1T-HfS2 (P-3m1), sheet, 5 layers | HSE06@PBE | calculated electronic band gap: 1.91 eV [experimental value: bulk HfS2 (1T octahedral layered, P-3m1): band gap 1.96 eV]